Calculated properties

crystal & symmetry & case & method & remark & result & observed \\
\hline
W$_{17}$O$_{47}$ & P2/m & - & r²SCAN+U & the magnetic order is undecided & net magnetic moment 0.0 μB per atom & - \\
InAuCd$_2$Se$_2$S$_2$ & Cm & - & G0W0 with spin-orbit coupling & - & theoretical band gap 0.7 eV & - \\
GeB$_{31}$N$_{32}$ & Imm2 & - & r²SCAN+rVV10 & - & net magnetic moment 0.0 μB per atom & - \\
WScO$_4$ & Cmmm & - & r²SCAN+U & - & bulk modulus 218 GPa & - \\
Mg2HgCdS4 & I-42m & - & HSE06 & - & theoretical least direct gap 2.62 eV & - \\
Y6MoO12 & R-3 & - & r²SCAN+rVV10 & - & bulk modulus 159 GPa & - \\
Ta2Ir & P42/mnm & - & r2SCAN & - & volume 17 Å³ per atom & - \\
CdCu$_2$GeTe$_2$S$_2$ & Pmn2$_1$ & (120) slab & r2SCAN & - & surface energy 0.2 J/m² & - \\
bixbyite indium(III) oxide & Ia-3 & - & HSE06 & - & theoretical least direct gap 2.65 eV & band gap = 2.8 eV (cubic, direct) \\
4H-silicon carbide & - & interstitial zinc atom (Zn$_{i}$) & the study of a defect in DD-RSH-CAM (with r²SCAN's lattice and size correction) & - & defect's donor level by DD-RSH-CAM, below the conduction-band bottom 0.26 eV; defect's deepest level by DD-RSH-CAM, from the nearer band edge 0.62 eV & - \\
TiY$_4$N$_4$ & R-3m & - & r2SCAN & - & bulk modulus 125 GPa & - \\
Ga$_3$Au$_4$Sb$_3$ & P3m1 & (01-13) slab & r2SCAN & perhaps lowered by a distortion & surface energy 0.5 J/m² & - \\
Sn$_2$ZnCdAs$_4$ & I-4 & - & r²SCAN+rVV10 & - & volume 26 Å³ per atom & - \\
dihafnium silicide (Hf$_2$Si) & I4/mcm & (332) slab & PBEsol & - & surface energy 2.4 J/m² & - \\
chalcopyrite SnBeP$_2$ & - & - & HSE06+D3 & - & theoretical least direct gap 1.63 eV; theoretical band gap with spin-orbit coupling 1.51 eV; density 4.16 g/cm³; energy above competing phases 5 meV/atom & - \\
orthorhombic lanthanum scandate & - & - & r²SCAN (on a learned potential's structures, which DFT didn't relax again where its forces were small, with any size correction from that potential's own relaxations) & - & migration barrier for interstitial Cu along the easiest path 0.408 eV & - \\
In$_2$Cu$_2$SeS$_3$ & C2 & - & an optimally tuned hybrid with spin-orbit coupling & - & theoretical band gap 1.3 eV & CuInSe0.5S1.5 (alloy, I-42d): band gap = 1.33 eV (film, 295 K, optical transmission) \\
ThSbSe & P4/nmm & (111) surface & r2SCAN & - & surface energy 0.6 J/m² & - \\
double perovskite CrCa$_2$SbO$_6$ & - & - & r²SCAN+U & - & bulk modulus 176 GPa & - \\
SnCa$_3$Te$_4$ & P4/mmm & - & HSE06 & - & theoretical least direct gap 0.98 eV; theoretical band gap with spin-orbit coupling 0.84 eV & - \\
Mg2CdSe3 & Cc & - & r²SCAN+U, scaled to measurement & - & energy of Mn²⁺'s emission from r2SCAN+U 2.31 eV & - \\
TiRhCu2 & P4mm & - & r²SCAN+rVV10 & - & bulk modulus 183 GPa & - \\
MoBe3Cd4Sn8P16 & I-4 & - & r2SCAN & - & shear modulus 37 GPa; Young's modulus 95 GPa & - \\
Mo$_6$NiTe$_8$ & P1 & (001) slab & RPBE & - & adsorption energy of H by RPBE 0.30 eV; adsorption energy of OH by RPBE 0.172 eV; adsorption energy of H less that of OH by RPBE 0.13 eV & - \\